crystal; space group; case; expt.; theory; result
orthorhombic lead(II) zirconate; -; Sn_{O} defect; -; r2SCAN, against HSE06's band edges; "peak of the defect's emission 1.74 eV; defect's classical barrier to capture 0.87 eV"
Ge2TeSe; #26; -; Ge2TeSe (alloy, R3m): bulk modulus = 43 GPa (synchrotron powder XRD in a diamond anvil cell); r2SCAN+D4; bulk modulus 24 GPa
La2SiO4(CN2); #14; -; -; r²SCAN; volume 13.4 Å³/atom
rubidium niobate (RbNbO3); #2; -; -; r²SCAN; "density 4.30 g/cm³; energy above competing phases -59 meV/atom; cohesive energy 5.87 eV/atom"